Within HSE06, CuCdAlTe3 (Cm) is found to have a theoretical smallest direct band-gap energy E_g,dir of 1.52 eV.

Within r²SCANh, Ge3Se2Te (P3m1) is found to have a theoretical E_g of 0.77 eV.

Within r²SCAN+rVV10, Ba2O3Zn (C2/c) is found to have a K_0 of 88 GPa.

Within Boltzmann equation in the hybrid HSE06, with Cd's mass set to 40.1, CdO8Zn7 (P3m1) (temperature: 300, mass of: Cd, mass: 40.1) is found to have a relative contribution of four-phonon processes to the scattering of heat-carrying modes at 300 K, from the HSE06 Boltzmann transport equation with the atomic mass of one element modified of 10.0 %, a Λ_50% of κ_L accumulation (300 K, BTE, HSE06, one element's mass changed) of 136.3 nm, an a-axis lattice thermal conductivity at 300 K (BTE, HSE06, atomic mass of one element modified) of 26.42 W/mK, a κ_ph,b (300 K, HSE06 BTE, modified mass for one atomic species) of 26.42 W/mK and a HSE06 phonon thermal conductivity in the c direction at 300 K from the Boltzmann transport equation with the mass of one atomic species changed of 28.97 W/mK.

Within r²SCAN, the (2 1 0) surface of GeNiSc (Pnma) (no spin) is found to have an E_vac − E_F of 4.19 eV.

CsCuHfTe3 (Cmcm) was studied in r²SCAN, where its net magnetic moment μ equals 0.00 Bohr magnetons per atom.

CaZnGe (P63/mmc) was studied in r²SCAN, where its density ρ equals 4.50 g cm⁻³, its energy relative to the most stable decomposition products equals 28 meV per atom, its crystal binding energy relative to isolated atoms equals 3.08 eV per atom and its electronic DOS g(E_F) equals 0.23 per eV per atom.

Cs2GaLi3O4 (Ibam) was studied in HSE06, where its net magnetic moment μ equals 0.00 Bohr magnetons per atom.

Within r²SCAN+rVV10, AsHoOZn (R-3m) (remark: 4f moments left out) is found to have a net magnetic moment μ of 0.00 Bohr magnetons per atom.

Within derived from AMSET without the carriers' screening of phonons (r²SCAN's bands fitted to HSE06's, with spin-orbit coupling), and from the phonons' Boltzmann equation (r²SCAN+rVV10), CdGaSSb (R3m) is found to have an n-type zT_max at 900 K with κ_lat extrapolated from 300 K of 0.216.

Within r²SCAN, Ni5Se2Sn (I4/mmm) is found to have a K_0 of 42 GPa.

Within HSE06 with independent particles, CoF5Tl2 (P4/mmm) is found to have an ion-clamped IPA dielectric constant computed on HSE06 bands of 3.00 and an absorption coefficient α at λ = 193 nm from the HSE06 band structure of 37.45 per μm.

Within r²SCAN+rVV10, the (11-20) surface of InSbTe3 (R3m) is found to have a specific surface energy of 0.43 J/m2.

Within a Pourbaix diagram (r²SCAN, with tabulated energies of ions and oxides), double perovskite barium indium tantalate (pH: 7) is found to have a Gibbs free energy relative to the stable Pourbaix phases at 1.23 V and pH 7 of 0.18 eV per atom, a mole fraction of constituent elements other than O and H leached or evolved as gas at 1.23 V, pH 7 of 50 % and a volume ratio of oxygen-containing solid products to the parent phase at pH 7 and 1.23 V of 0.5.

Sc2Ti2N3 (C2/m) was studied in r²SCAN, where its lowest principal value of ρ_e-ph at 300 K from r2SCAN with any correction for spin-orbit interaction equals 34.07 μΩ-cm.

TaAl (Cmmm) was studied in r²SCAN, where its mean atomic volume equals 16.6 Å³ per atom.

O6TiZr2 (P4_2/mnm) was studied in r²SCAN, where its r2SCAN phonon thermal conductivity in the a direction at 300 K from Boltzmann transport theory equals 4.41 W/mK, its component of the lattice thermal conductivity tensor along b at 300 K (DFT-r2SCAN, BTE) equals 4.41 W/mK, its c-axis κ_lat at 300 K from first-principles Boltzmann transport (r²SCAN) equals 5.13 W/mK, its κ-weighted median phonon MFP (r2SCAN, BTE, 300 K) equals 5.7 nm, its isotope-pure κ_ph at T = 300 K, averaged over directions (BTE, r2SCAN) equals 4.71 W/mK and its Γ_4ph/Γ_total of heat-carrying phonons at 300 K (r2SCAN, BTE) equals 16.5 %.

chalcopyrite CdSiAs2 (I-42d) was studied in ensemble Monte Carlo (on r²SCAN's valleys corrected by HSE06), where its relative decrease in electron velocity between the peak-velocity field and twice that field equals 32 %, its field required for 90% of maximum electron velocity equals 4.0 kV/cm, its threshold field E_th for peak electron velocity equals 5.5 kV/cm, its average carrier energy for electrons under a 100 kV/cm applied field equals 0.639 eV and its average electron transit velocity for the first 50 nm traveled in a 100 kV/cm field equals 4.71 10⁷ cm/s.

Nd2SBr2 (R-3m) was studied in r²SCAN, where its offset of the first spectral maximum above the first inflection equals 0.6 eV.

chalcopyrite copper aluminum disulfide (I-42d) was studied in ensemble Monte Carlo (on r²SCAN's valleys corrected by HSE06), where its relative decrease in electron velocity between the peak-velocity field and twice that field equals 9 %, its maximum electron drift velocity equals 1.18 10⁷ cm/s, its field required for 90% of maximum electron velocity equals 59 kV/cm, its longitudinal electron mobility (∥ E, Monte Carlo) equals 430 cm2/V·s, its average carrier energy for electrons under a 100 kV/cm applied field equals 0.141 eV and its average electron transit velocity for the first 50 nm traveled in a 100 kV/cm field equals 1.23 10⁷ cm/s.

Within r²SCAN+rVV10, Al2SeTe2 (Cc) is found to have a mean atomic volume of 29.9 Å³ per atom.

CaMg5P4 (P-3m1) was studied in r²SCAN, where its formation energy per atom equals -0.96 eV per atom.

Within r²SCAN, AuMg6Rh5 (Cmmm) is found to have a net magnetic moment μ of 0.00 Bohr magnetons per atom.

AgLaOSe (P4/nmm) was studied in r²SCAN, where its mean atomic volume equals 20.1 Å³ per atom.

The (01-12) surface of Au2Pt3 (R-3m) was studied in r²SCAN (remark: perhaps lowered by a distortion), where its specific surface energy equals 1.37 J/m2.

Mg4STe3 (R3m) was studied in r²SCAN+rVV10, where its density ρ equals 3.49 g cm⁻³, its energy relative to the most stable decomposition products equals 65 meV per atom and its crystal binding energy relative to isolated atoms equals 3.36 eV per atom.

GaSc2Sn3 (I4_1/amd) was studied in Eliashberg theory (on r²SCAN's linear response, with PBEsol's spin-orbit correction), where its γ (r2SCAN, with SOC correction if any) equals 9.04 mJ/(mol K²), its r2SCAN superconducting critical temperature from the anisotropic Eliashberg equations with any spin–orbit coupling (SOC) correction applied equals 0.7 K, its electron-phonon interaction constant λ equals 0.46, its r2SCAN superconducting transition temperature from isotropic Eliashberg theory including any spin-orbit correction equals 0.6 K, its intrinsic London penetration depth from r²SCAN, with any correction for spin-orbit coupling equals 53 nm and its r2SCAN superconducting coherence length in the clean limit, including any spin-orbit correction equals 967 nm.

B2 ruthenium aluminide (Pm-3m) was studied in r²SCAN, where its line resistivity at 8 nm linewidth and 300 K (square cross-section, r2SCAN with any spin-orbit coupling correction) equals 11.6 μΩ-cm, its Drude relaxation time at 300 K equals 11.24 fs, its phonon contribution to the resistivity at 77 K from Ziman's formula with the r2SCAN functional and any spin-orbit coupling (SOC) correction equals 0.91 μΩ-cm, its Drude plasma frequency calculated with r2SCAN equals 8.02 eV, its d ln ρ_e-ph/dT at T = 300 K (r2SCAN, SOC-corrected where applicable) equals 0.373 % per K and its ratio of worst-direction to best-direction resistivity in r2SCAN, after any SOC correction equals 1.00.

CuRb2TaTe4 (Fddd) was studied in derived from AMSET without the carriers' screening of phonons (r²SCAN's bands fitted to HSE06's, with spin-orbit coupling), and from the phonons' Boltzmann equation (r²SCAN+rVV10), where its n-type zT_max at 600 K with κ_lat extrapolated from 300 K equals 0.438.

AsCuZr4 (I422) was studied in r²SCAN, where its phonon-limited resistivity at 300 K along the most conductive direction (r2SCAN) equals 41.82 μΩ-cm, its ρ_max/ρ_min over crystal directions in r2SCAN equals 2.98, its phonon-limited resistivity at 77 K from the Ziman formula (r2SCAN) equals 12.73 μΩ-cm, its temperature coefficient of resistivity (TCR) due to electron-phonon scattering at 300 K, calculated with r2SCAN equals 0.356 % per K, its electron transport lifetime τ_tr at 300 K (Drude model, r2SCAN) equals 7.4 fs and its Drude plasma frequency calculated with r2SCAN equals 2.96 eV.

Within r²SCANh, KBOC (R3m) is found to have a net magnetic moment μ of 0.00 Bohr magnetons per atom.

Within r²SCAN+U, Cu2Li3O16W4 (P1) is found to have a largest atomic magnetic moment of 0.73 Bohr magnetons, a saturation magnetization of 0.00 T and an E(lowest non-FM order) − E(FM) of -1 meV per magnetic atom.